Compound	Symmetry	System	observed	Functional	Result
rutile SnO2	-	-	a = 4.738, c = 3.188 Å (rutile, 299 K, X-ray diffraction), density 7 g/cm³ (tetragonal)	PBEsol	a 4.775 Å; c-axis lattice parameter 3.221 Å; ρ 6.815 g/cc; average nearest-neighbour interatomic distance 2.069 Å; shortest center-to-vertex distance in the O coordination polyhedron 2.069 Å; longest O–neighbour distance in the first coordination sphere 2.074 Å
B2 IrAl	Pm-3m	at 2.5 GPa	IrAl (Pm-3m) at ambient pressure: a = 2.983 Å (powder); IrAl (Pm-3m) at ambient pressure: density 13.709 g/cm³ (X-ray)	PBEsol	a 2.981 Å; ρ 13.74 g/cc; average nearest-neighbour interatomic distance 2.581 Å; shortest center-to-vertex distance in the Ir coordination polyhedron 2.581 Å; longest Ir–neighbour distance in the first coordination sphere 2.581 Å; relative volume change -0.975 %
ordered AlP0.5As0.5	P-4m2	-	-	PBEsol	a 3.943 Å; c-axis lattice parameter 11.14 Å; ρ 3.064 g/cc; average nearest-neighbour interatomic distance 2.407 Å
OsO2	P42/mnm	-	a = 4.51, c = 3.19 Å (tetragonal), density 11.37 g/cm³ (tetragonal, 294 K)	PBEsol	a 4.471 Å; c-axis lattice parameter 3.193 Å; ρ 11.56 g/cc; average nearest-neighbour interatomic distance 1.953 Å; shortest center-to-vertex distance in the Os coordination polyhedron 1.953 Å; longest Os–neighbour distance in the first coordination sphere 2.002 Å
ordered Ga0.75Al0.25P	P3m1	-	-	PBEsol	a 3.840 Å; c-axis lattice parameter 12.65 Å; ρ 3.702 g/cc; average nearest-neighbour interatomic distance 2.355 Å
hexagonal La2O3	P-3m1	at 10 GPa	La2O3 (hexagonal, P-3m1) at ambient pressure: a = 3.937, c = 6.13 Å, density 6.51 g/cm³ (X-ray)	PBEsol	a 3.861 Å; c-axis lattice parameter 5.728 Å; ρ 7.316 g/cc; average nearest-neighbour interatomic distance 2.377 Å; shortest center-to-vertex distance in the La coordination polyhedron 2.317 Å; longest La–neighbour distance in the first coordination sphere 2.615 Å
Be	P63/mmc	-	a = 2.286, c = 3.589 Å (hcp, single crystal, 300 K, single-crystal energy-dispersive XRD), density 1850 kg/m³ (at STP)	PBEsol	a 2.253 Å; c-axis lattice parameter 3.564 Å; ρ 1.911 g/cc; average nearest-neighbour interatomic distance 2.206 Å; shortest center-to-vertex distance in the Be coordination polyhedron 2.206 Å; longest Be–neighbour distance in the first coordination sphere 2.253 Å
beta-cristobalite SiO2	I-42d	-	a = 5.07, c = 7.17 Å (β-cristobalite); SiO2 (phase not stated): density 2.6 g/cm³ (not fused silica)	r2SCAN	a 4.963 Å; c-axis lattice parameter 7.324 Å; ρ 2.212 g/cc; average nearest-neighbour interatomic distance 1.613 Å; shortest center-to-vertex distance in the Si coordination polyhedron 1.613 Å; longest Si–neighbour distance in the first coordination sphere 1.613 Å
BaAlGeH	P3m1	-	a = 4.344 Å (295 K, powder X-ray diffraction)	PBEsol	a 4.328 Å; c-axis lattice parameter 5.092 Å; ρ 4.785 g/cc; average nearest-neighbour interatomic distance 2.148 Å; average bond length from Ge to its 3 closest atoms 2.535 Å
NaInO2	R-3m	-	a = 3.235, c = 16.35 Å (CsCl2I type)	PBEsol	a 3.245 Å; c-axis lattice parameter 16.39 Å; ρ 5.659 g/cc; average nearest-neighbour interatomic distance 2.267 Å; shortest center-to-vertex distance in the In coordination polyhedron 2.210 Å; longest In–neighbour distance in the first coordination sphere 2.210 Å
Ru2RhPt	I4/mmm	-	-	PBEsol	a 3.783 Å; c-axis lattice parameter 7.693 Å; ρ 15.09 g/cc; average nearest-neighbour interatomic distance 2.675 Å
ordered Sn0.5Ge0.25Si0.25	P-4m2	+2% uniaxial strain along [001]	-	r2SCAN	a 4.269 Å; c-axis lattice parameter 6.181 Å; ρ 4.983 g/cc; average nearest-neighbour interatomic distance 2.628 Å; shortest center-to-vertex distance in the Ge coordination polyhedron 2.651 Å; longest Ge–neighbour distance in the first coordination sphere 2.651 Å
GaBPSb	P3m1	-	-	PBEsol	a 3.742 Å; c-axis lattice parameter 6.267 Å; ρ 5.098 g/cc; average nearest-neighbour interatomic distance 2.148 Å; shortest center-to-vertex distance in the Ga coordination polyhedron 2.329 Å; longest Ga–neighbour distance in the first coordination sphere 2.329 Å
alpha-Pt2Si	-	+1% biaxial strain in the (001) plane	unstrained Pt2Si (I4/mmm): density 16.268 g/cm³ (X-ray); unstrained Pt2Si (tetragonal, I4/mmm): a = 3.93, c = 5.91 Å	PBEsol	a 3.969 Å; c-axis lattice parameter 5.871 Å; ρ 15.02 g/cc; average nearest-neighbour interatomic distance 2.468 Å; shortest center-to-vertex distance in the Si coordination polyhedron 2.468 Å; longest Si–neighbour distance in the first coordination sphere 2.468 Å
AlSb	F-43m	-	a = 6.136 Å (zincblende, 298 K), density 4.218 g/cm³ (sphalerite)	PBEsol	a 6.168 Å; ρ 4.210 g/cc; average nearest-neighbour interatomic distance 2.671 Å; average bond length from Sb to its 4 closest atoms 2.671 Å
tetragonal TlInSe2	-	-	a = 8.064, c = 6.833 Å (diffraction), density 7.18 g/cm³ (tetragonal, single crystal, 293 K)	r2SCAN	a 8.177 Å; c-axis lattice parameter 6.905 Å; ρ 6.865 g/cc; average nearest-neighbour interatomic distance 2.831 Å
ordered Ga0.25Al0.75As	P-4m2	-	-	PBEsol	a 4.017 Å; c-axis lattice parameter 11.34 Å; ρ 4.086 g/cc; average nearest-neighbour interatomic distance 2.458 Å
Li2CaGeO4	I-42m	-	a = 5.141, c = 6.595 Å (diffraction)	PBEsol	a 5.120 Å; c-axis lattice parameter 6.569 Å; ρ 3.676 g/cc; average nearest-neighbour interatomic distance 1.892 Å
HfMoN	P3m1	-	-	PBEsol	a 3.128 Å; c-axis lattice parameter 4.763 Å; ρ 11.87 g/cc; average nearest-neighbour interatomic distance 2.144 Å
wurtzite ZnS	-	+3% biaxial strain in the (0001) plane	unstrained ZnS (wurtzite 2H, P63mc): a = 3.81, c = 6.24 Å, density 4.09 g/cm³ (X-ray density)	PBEsol	a 3.892 Å; c-axis lattice parameter 6.090 Å; ρ 4.051 g/cc; average nearest-neighbour interatomic distance 2.332 Å; shortest center-to-vertex distance in the Zn coordination polyhedron 2.332 Å; longest Zn–neighbour distance in the first coordination sphere 2.357 Å
MgGeN2	R-3m	-	MgGeN2 (Pna21): density 4.41 g/cm³ (X-ray density, X-ray powder diffraction)	PBEsol	a 2.965 Å; c-axis lattice parameter 14.92 Å; ρ 5.478 g/cc; average nearest-neighbour interatomic distance 2.079 Å; shortest center-to-vertex distance in the N coordination polyhedron 2.040 Å; longest N–neighbour distance in the first coordination sphere 2.197 Å
BeZnS2	P3m1	+1.5% biaxial strain in the (0001) plane	-	PBEsol	a 3.648 Å; c-axis lattice parameter 5.912 Å; ρ 3.376 g/cc; average nearest-neighbour interatomic distance 2.166 Å; shortest center-to-vertex distance in the Zn coordination polyhedron 2.284 Å; longest Zn–neighbour distance in the first coordination sphere 2.307 Å
delafossite ScCuO2	R-3m	+2% biaxial strain in the (10-10) plane	unstrained ScCuO2 (3-layer polytype, R-3m): a = 3.216, c = 17.089 Å (diffraction)	PBEsol	a 3.185 Å; c-axis lattice parameter 17.32 Å; ρ 4.520 g/cc; average nearest-neighbour interatomic distance 1.911 Å; shortest center-to-vertex distance in the Cu coordination polyhedron 1.845 Å; longest Cu–neighbour distance in the first coordination sphere 1.845 Å
LaPb3	Pm-3m	-	a = 4.903 Å	PBEsol	a 4.881 Å; ρ 10.86 g/cc; average nearest-neighbour interatomic distance 3.451 Å
Al2AsSb	P-4m2	at 2 GPa	-	PBEsol	a 4.147 Å; c-axis lattice parameter 5.866 Å; ρ 4.125 g/cc; average nearest-neighbour interatomic distance 2.508 Å; shortest center-to-vertex distance in the Al coordination polyhedron 2.475 Å; longest Al–neighbour distance in the first coordination sphere 2.608 Å
GaAlP2	P3m1	-	-	PBEsol	a 3.847 Å; c-axis lattice parameter 6.334 Å; ρ 3.245 g/cc; average nearest-neighbour interatomic distance 2.359 Å
A15 V3Si	-	at 3 GPa	V3Si (A15, Pm-3n) at ambient pressure: a = 4.728 Å; V3Si (Pm-3n) at ambient pressure: density 5.7 g/cm³ (298 K)	r2SCAN	a 4.655 Å; ρ 5.955 g/cc; average nearest-neighbour interatomic distance 2.396 Å; shortest center-to-vertex distance in the V coordination polyhedron 2.328 Å; longest V–neighbour distance in the first coordination sphere 2.851 Å; relative volume change -1.419 %
GaBP2	P3m1	+3.6% biaxial strain in the (0001) plane	-	PBEsol	a 3.614 Å; c-axis lattice parameter 5.855 Å; ρ 3.573 g/cc; average nearest-neighbour interatomic distance 2.104 Å; shortest center-to-vertex distance in the P coordination polyhedron 1.979 Å; longest P–neighbour distance in the first coordination sphere 2.342 Å
B1 ScS	-	-	a = 5.19 Å (NaCl type, 298 K), density 3.66 g/cm³ (NaCl type, 298 K)	PBEsol	a 5.146 Å; ρ 3.753 g/cc; average nearest-neighbour interatomic distance 2.573 Å; shortest center-to-vertex distance in the S coordination polyhedron 2.573 Å; longest S–neighbour distance in the first coordination sphere 2.573 Å
InAl2PAs2	P3m1	-1.5% uniaxial strain along [1-100]	-	PBEsol	a 4.018 Å; c-axis lattice parameter 9.996 Å; ρ 4.112 g/cc; average nearest-neighbour interatomic distance 2.439 Å; shortest center-to-vertex distance in the P coordination polyhedron 2.375 Å; longest P–neighbour distance in the first coordination sphere 2.441 Å
MoP	P-6m2	-	a = 3.23 Å (hP2), density 7.34 g/cm³	PBEsol	a 3.208 Å; c-axis lattice parameter 3.171 Å; ρ 7.458 g/cc; average nearest-neighbour interatomic distance 2.438 Å
nickeline (NiAs)	P63/mmc	at 4 GPa	NiAs (NiAs type (B8), P63/mmc) at ambient pressure: a = 3.638, c = 5.059 Å; NiAs (hexagonal, P63/mmc) at ambient pressure: density 7.57 g/cm³	PBEsol	a 3.571 Å; c-axis lattice parameter 4.907 Å; ρ 8.186 g/cc; average nearest-neighbour interatomic distance 2.399 Å; shortest center-to-vertex distance in the As coordination polyhedron 2.399 Å; longest As–neighbour distance in the first coordination sphere 2.399 Å